Computed values

PBE0 run on Rb4Ge(P2S6)2 [C2/c], on the r2SCAN+rVV10 structure finished: calculated Eg^dir = 3.92 eV
mTASK run on alpha-TeO2 [P4_12_12], on the r2SCAN structure finished: calculated Eg^dir = 4.23 eV [lab value: smallest direct gap = 3.79 eV (alpha-TeO2 (paratellurite), powder, diffuse reflectance spectroscopy)]
HSEsol run on cotunnite-type BaH2 finished: calculated Eg^dir = 4.25 eV
r²SCANh run on chalcopyrite CuGaS2 finished: calculated Eg^dir = 2.03 eV [lab value: band gap = 2.43 eV]
r²SCAN0 run on cubic spinel Ge3N4 finished: calculated Eg^dir = 4.65 eV
G0W0 from PBE run on hexagonal Hg3AsS4Cl [P6_3mc], on the r2SCAN structure finished: calculated Eg^dir = 2.83 eV
G0W0 from r²SCAN run on monoclinic ZnAs2 [P2_1/c], on the r2SCAN structure finished: calculated Eg^dir = 1.00 eV [lab value: band gap = 0.9 eV (298 K)]
CAM-B3LYP run on orthorhombic Ba2GdInSe5 [Cmc2_1], on the r2SCAN+rVV10 structure finished: calculated Eg^dir = 4.56 eV [lab value: band gap = 2.24 eV (diffuse reflectance)]
rVV10 run on orthorhombic NiSO4 [Cmcm] finished: calculated Eg^dir = 1.58 eV
HSE06 run on chalcopyrite CdGeAs2 finished: calculated Eg^dir = 0.44 eV [lab value: band gap = 0.57 eV]
B3LYP run on gahnite (ZnAl2O4) finished: calculated Eg^dir = 6.21 eV
r²SCAN run on Ba6BiB3S12 [P21/c] finished: calculated Eg^dir = 2.93 eV
rev-vdW-DF2 run on half-Heusler HfPtSn finished: calculated Eg^dir = 1.82 eV
G0W0 from r²SCAN+U run on BaMnO3 [P63mc], on the r2SCAN+U structure finished: calculated Eg^dir = 4.21 eV
MS2 run on BaLa2In2S7 [Pbam] finished: calculated Eg^dir = 1.62 eV
B3LYP run on orthorhombic BaV2O5(SeO3) [Pnma], on the r2SCAN structure finished: calculated Eg^dir = 3.62 eV [lab value: band gap = 2.13 eV (powder, UV-vis diffuse reflectance)]
r²SCANh run on jeppeite (K2Ti6O13), on the r2SCAN structure finished: calculated Eg^dir = 4.25 eV [lab value: band gap = 3.5 eV (powder)]
HSE06+D3 run on diamond (C) finished: calculated Eg^dir = 7.07 eV [lab value: smallest direct gap = 7.3 eV (diamond)]
revPBE run on delta-AlO(OH) [Pmn2_1] finished: calculated Eg^dir = 5.47 eV
r²SCAN0 run on modified-fluorite RuO2 finished: calculated Eg^dir = 2.78 eV
HSE06+D3 run on orthorhombic KClO4 finished: calculated Eg^dir = 8.25 eV [lab value: band gap = 6.0 eV (approximate value)]
r²SCAN+D4 run on monoclinic YCl3 [C2/m] finished: calculated Eg^dir = 5.24 eV
CAM-B3LYP run on orthorhombic KGaSnSe4 [I222], on the r2SCAN+rVV10 structure finished: calculated Eg^dir = 5.37 eV [lab value: KGaSnSe4 (γ, cubic, Pa-3): band gap = 2.1 eV]
LC-ωPBE run on triclinic AgPd(IO3)3 [P-1], on the r2SCAN structure finished: calculated Eg^dir = 8.95 eV
CAM-B3LYP run on CsCl-type CsAu [Pm-3m], on the r2SCAN structure finished: calculated Eg^dir = 4.10 eV
HSE06 run on Pb4Ga4GeS12 [P-421c] finished: calculated Eg^dir = 3.33 eV [lab value: band gap = 2.28 eV (optical absorption edge)]
r²SCAN run on Nowotny–Juza LiZnN finished: calculated Eg^dir = 1.02 eV [lab value: band gap = 1.98 eV (photoacoustic spectroscopy)]
r²SCAN+D4 run on sinoite (Si2ON2) finished: calculated Eg^dir = 5.69 eV
r²SCANh run on α-SrSiO3 [C2/c] finished: calculated Eg^dir = 6.27 eV
HSE06 run on Y3Ga5O12 garnet, on the r2SCAN structure finished: calculated Eg^dir = 5.35 eV [lab value: band gap = 6.6 eV (garnet, 298 K)]
HISS run on CsCdAuS2 [Cmme], on the r2SCAN+rVV10 structure finished: calculated Eg^dir = 3.60 eV
SCAN run on CuSO4 [Pnma] finished: calculated Eg^dir = 1.57 eV